Simulation summary

NbMoSSe3 in P3m1 was studied in HSE06+D3(BJ), where its elastic constant C33 equals 88.39 GPa, its elastic constant C44 equals 21.57 GPa and its Poisson's ratio (Hill average) equals 0.234. Ga4P2AsSb in P3m1 was studied in HSE06, where its calculated smallest direct gap equals 0.337 eV. Within PET-OMAD-S (machine-learned potential), ZrTaAg in No. 129 is found to have a bulk modulus of 128 GPa. Within PET-MAD-S 1.6 (machine-learned potential), GaAl3BAs5 in R3m is found to have a lowest optical phonon at the zone centre (negative if imaginary) of 51.10 cm⁻¹. Nb2TiSiC4 in P3m1 was studied in PBEsol, where its lowest optical phonon at the zone centre (negative if imaginary) equals 75.27 cm⁻¹. Within HSE06, ScInAuAl in No. 47 is found to have a calculated band gap of 0.00 eV. TaPd₂ in No. 71 (+3.6% biaxial strain parallel to (001)) was studied in LDA (remark: without LO-TO splitting), where its top optical phonon equals 217 cm⁻¹. Cd₃ZnS₃Te in No. 6 (+1% (010) biaxial strain, out-of-plane dimension fixed) was studied in HSE06, where its lowest optical phonon at the zone centre (negative if imaginary) equals 46.14 cm⁻¹. VRhCoZn in No. 119 (under an applied pressure of 20 GPa) was studied in r²SCAN, where its volume equals 11.5 Å³ per atom. AgF2 in P21/c was studied in PBEsol (remark: without LO-TO splitting), where its top optical phonon equals 467 cm⁻¹. Within r²SCAN, Cs₃Na₃H₄F₂ in No. 38 is found to have a hole mass (harmonic mean over directions) of 1.370 m_e and a highest zone-centre vibration of the computed cell of 822.3 cm⁻¹. Zr₆AlC in No. 148 was studied in r²SCAN+D3(BJ), where its calculated band gap equals 0.00 eV. Within r²SCAN, MgCd₂ZnTe₄ in No. 111 is found to have an energy of formation of -0.68 eV per atom. Hf₅Hg in No. 123 was studied in HSE06, where its density of states within about 0.2 eV of the Fermi level equals 0.853 states/eV per atom. Within r²SCAN+SOC, LaAu2AgAl2 in P-3m1 is found to have a density of states within about 0.2 eV of the Fermi level of 0.460 states/eV per atom. Within LDA, TiPt6Pd in P4/mmm (at 15 GPa) is found to have a volume of 13.9 Å³ per atom. SrScIn in No. 129 was studied in LDA (VWN), where its calculated band gap equals 0.00 eV. LaHgS₂ in No. 51 (at the lattice parameters of LaAuS₂) was studied in PBEsol, where its density of states within about 0.2 eV of the Fermi level equals 0.628 states/eV per atom. Zr4C2AsSe in P-6m2 was studied in r²SCAN+SOC, where its energy of formation equals -1.30 eV per atom. Within HISS, La₂Y₂Ge₂O in No. 139 is found to have a calculated band gap of 0.00 eV. La₂ZnGe in No. 225 was studied in r²SCAN, where its volume equals 26.3 Å³ per atom. Within AM05, In₂GeO in No. 166 (remark: doubtful) is found to have a density of states within about 0.2 eV of the Fermi level of 0.315 states/eV per atom. In the lab, unstrained LiNbO3 (R3c) shows a smallest direct gap of 4.0 eV (single crystal, 298 K, direct transition). Within QSGW, ferroelectric LiNbO3 in R3c (-1.2% uniaxial strain along [0001]) is found to have a calculated smallest direct gap of 6.315 eV. Within r²SCAN, Be3ZnSeTe3 in Pm (-2% biaxial strain in the (100) plane) (remark: without LO-TO splitting) is found to have a top optical phonon of 536 cm⁻¹. Within r²SCAN, Ba2ZrNbO6 in Fm-3m (at 6 GPa) is found to have a resistivity at 300 K of 14.3 μΩ cm. MoTeS₄ in No. 10 (+3% biaxial strain parallel to (100)) was studied in optB88-vdW, where its net moment equals 0.33 μB per atom. Within r²SCAN+rVV10, Ge₂RuNbO₆ in No. 146 is found to have a net moment of 0.10 μB per atom. IrAlS in No. 31 was studied in SOGGA, where its lowest optical phonon at the zone centre (negative if imaginary) equals 91.80 cm⁻¹. TiCo₃Al₂ in No. 123 was studied in PBEsol+SOC, where its net moment equals 0.12 μB per atom. In experiments on unstrained Ga2O3 (C2/m), the electronic permittivity is 3.7 (from n squared) and the refractive index is 1.93. Within r²SCAN, monoclinic gallium oxide (+1% biaxial strain parallel to (001)) is found to have a lowest optical phonon at the zone centre (negative if imaginary) of 111.3 cm⁻¹, a mean electronic relative permittivity of 3.794 and a long-wavelength refractive index (mean over directions) of 1.948. IrPS in No. 198 was studied in PBEsol, where its highest zone-centre vibration of the computed cell equals 468.8 cm⁻¹. Experimentally, BaCu3O4 (Cmmm) has a = 5.5, b = 10.98 Å (X-ray diffraction, on the paper's own axes). BaCu₃O₄ in No. 65 (ε_[001] = +4.5%, uniaxial) was studied in r²SCAN, where its lattice constant a equals 5.489 Å, its lattice constant b equals 10.93 Å, its lattice constant c equals 4.132 Å, its density equals 5.249 g/cm³, its mean distance to the nearest neighbour equals 2.037 Å and its shortest distance from Cu to its first shell of neighbours equals 1.917 Å.